{"formula": "tetragonal intermetallic CaTi2Ga4", "sg": "I4/mmm", "xc": "r2SCAN meta-GGA", "a [Å]": 6.850, "c-axis lattice parameter [Å]": 5.291, "density ρ [g/cm^3]": 5.548, "mean nearest-neighbour (NN) spacing [Å]": 2.732, "mean interatomic distance between gallium and its 11 nearest neighbouring atoms [Å]": 2.889}
{"formula": "ilmenite LN", "case": "Ge at the Li position, sublattice concentration 1/8", "xc": "r2SCAN meta-GGA", "a [Å]": 5.249, "c-axis lattice parameter [Å]": 14.42, "average nearest-neighbor distance at the 6-coordinate dopant site [Å]": 2.248, "volumetric strain based on volume per atom [%]": 2.895}
{"formula": "tetragonal intermetallic ScRh2Ni", "sg": "P4/mmm", "case": "Ir at the Rh position, sublattice concentration 1/16", "xc": "r2SCAN meta-GGA", "a [Å]": 3.908, "c-axis lattice parameter [Å]": 3.675, "average nearest-neighbor distance at the 12-coordinate dopant site [Å]": 2.707, "volumetric strain based on volume per atom [%]": 0.073}
{"formula": "tetragonal intermetallic Mo5Ir4Rh", "sg": "P4/mmm", "case": "W at the Mo position (site 2 of 3), 10% W doping", "xc": "r2SCAN meta-GGA", "a [Å]": 2.750, "c-axis lattice parameter [Å]": 19.47, "average nearest-neighbor distance at the 12-coordinate dopant site [Å]": 2.752, "volumetric strain based on volume per atom [%]": 0.093}
{"formula": "alpha-AuTi", "case": "Sc at the Au position, sublattice concentration 1/16", "xc": "r2SCAN meta-GGA", "a [Å]": 3.330, "c-axis lattice parameter [Å]": 6.122, "average nearest-neighbor distance at the 14-coordinate dopant site [Å]": 3.012, "volumetric strain based on volume per atom [%]": 0.822}
{"formula": "monoclinic hafnium tritelluride", "sg": "P2_1/m", "xc": "rVV10", "a [Å]": 6.017, "cell parameter along the b axis [Å]": 3.942, "c-axis lattice parameter [Å]": 10.27, "density ρ [g/cm^3]": 7.715, "mean nearest-neighbour (NN) spacing [Å]": 2.948, "lattice angle β of the conventional cell [°]": 97.45, "experimental value": "a = 5.88, b = 3.9, c = 10.063 Å (monoclinic ZrSe3-type, 295 K, powder XRD, on the paper's own axes)"}
{"formula": "Cs5Hg19", "sg": "I4/m", "case": "Al substituting for Hg (4-fold site), 1 in 19", "xc": "r2SCAN meta-GGA", "a [Å]": 11.88, "c-axis lattice parameter [Å]": 11.23, "average nearest-neighbor distance at the 4-coordinate dopant site [Å]": 2.727, "volumetric strain based on volume per atom [%]": -1.498}
{"formula": "GeSe2", "sg": "I-42d", "case": "Ti substituting for Ge, 1 in 16", "xc": "r2SCAN meta-GGA", "a [Å]": 5.949, "c-axis lattice parameter [Å]": 9.580, "average nearest-neighbor distance at the 4-coordinate dopant site [Å]": 2.403, "volumetric strain based on volume per atom [%]": 0.178}
{"formula": "2H-niobium diselenide", "sg": "P6_3/mmc", "case": "Sc at the Nb position, 12.5% Sc doping", "xc": "r2SCAN+D3(BJ)", "a [Å]": 3.490, "average nearest-neighbor distance at the 6-coordinate dopant site [Å]": 2.667, "volumetric strain based on volume per atom [%]": 1.657}
{"formula": "orthorhombic intermetallic TaMoCo4Pt2", "sg": "Amm2", "xc": "r2SCAN meta-GGA", "a [Å]": 4.296, "cell parameter along the b axis [Å]": 5.377, "c-axis lattice parameter [Å]": 9.037}
{"formula": "rhombohedral In2GaAl4As7 (indium gallium aluminum arsenide)", "sg": "R3m", "xc": "r2SCAN meta-GGA", "a [Å]": 4.097, "c-axis lattice parameter [Å]": 70.40}
{"formula": "L12 GeNi3", "sg": "Pm-3m", "xc": "r2SCAN meta-GGA", "a [Å]": 3.534, "density ρ [g/cm^3]": 9.355, "mean nearest-neighbour (NN) spacing [Å]": 2.499, "mean interatomic distance between germanium and its 12 nearest neighbouring atoms [Å]": 2.499, "experimental value": "a = 3.57 Å (ordered Cu3Au type)"}
{"formula": "rhombohedral intermetallic Ca2RhIn3", "sg": "R-3m", "case": "Sr at the Ca position, sublattice concentration 1/8", "xc": "r2SCAN meta-GGA", "a [Å]": 5.934, "c-axis lattice parameter [Å]": 13.89, "average nearest-neighbor distance at the 16-coordinate dopant site [Å]": 3.495, "volumetric strain based on volume per atom [%]": 1.117}
{"formula": "trigonal As2C2Nb3Ti", "sg": "P3m1", "case": "Ag at the Ti position, sublattice concentration 1/4", "xc": "r2SCAN meta-GGA", "a [Å]": 3.310, "c-axis lattice parameter [Å]": 12.03, "average nearest-neighbor distance at the 3-coordinate dopant site [Å]": 2.366, "volumetric strain based on volume per atom [%]": 1.405}
{"formula": "tetragonal intermetallic MgSc3Fe2", "sg": "P4/mmm", "xc": "r2SCAN meta-GGA", "a [Å]": 3.151, "c-axis lattice parameter [Å]": 10.76, "density ρ [g/cm^3]": 4.210, "mean nearest-neighbour (NN) spacing [Å]": 2.734, "minimum atomic pair distance r_min [Å]": 2.629}
{"formula": "monoclinic In2Ga2SnO8 (indium gallium tin oxide)", "sg": "C2/m", "xc": "r2SCAN meta-GGA", "a [Å]": 11.66, "cell parameter along the b axis [Å]": 3.164, "c-axis lattice parameter [Å]": 10.20}